ordered Sr₀.₅Ca₁.₅Si [I-42d, no. 122]; HSE06; calculated band gap 0.93 eV
TaZn5Ga3 [Cmcm]; r²SCAN; calculated band gap 0.00 eV
Cs₂Pt₃Se₄ [Fmmm, no. 69]; an optimally tuned hybrid with spin-orbit coupling; calculated band gap 2.41 eV
MoPtGa₃Al₃ [Cmmm, no. 65]; r²SCAN; calculated band gap 0.00 eV
Na(ClO₄)He₄ [Amm2, no. 38]; PBE0; calculated band gap 8.78 eV
Na₂Mo₂O₇ [P-31m, no. 162]; PBE; calculated band gap 3.94 eV
NaLuHf₂O₆ [Pmc2₁, no. 26]; HSE06; calculated band gap 6.57 eV
TaSiICl₇ [Pm, no. 6]; r2SCAN+rVV10; calculated band gap 1.56 eV
ThMnCuGe2 [Cmme]; r²SCAN; calculated band gap 0.00 eV
NaLuSi₂O₄(OH)₄ [C2, no. 5]; r2SCAN+rVV10; calculated band gap 5.95 eV
LuOCl [Pmmn]; HSE06; calculated band gap 6.66 eV
ordered Ga₀.₅Al₁.₅O₃ [R3, no. 146]; r²SCAN; calculated band gap 5.77 eV [experiment: Ga0.5Al1.5O3 (alloy, R-3c): band gap 7.88 eV (film, XPS energy-loss onset)]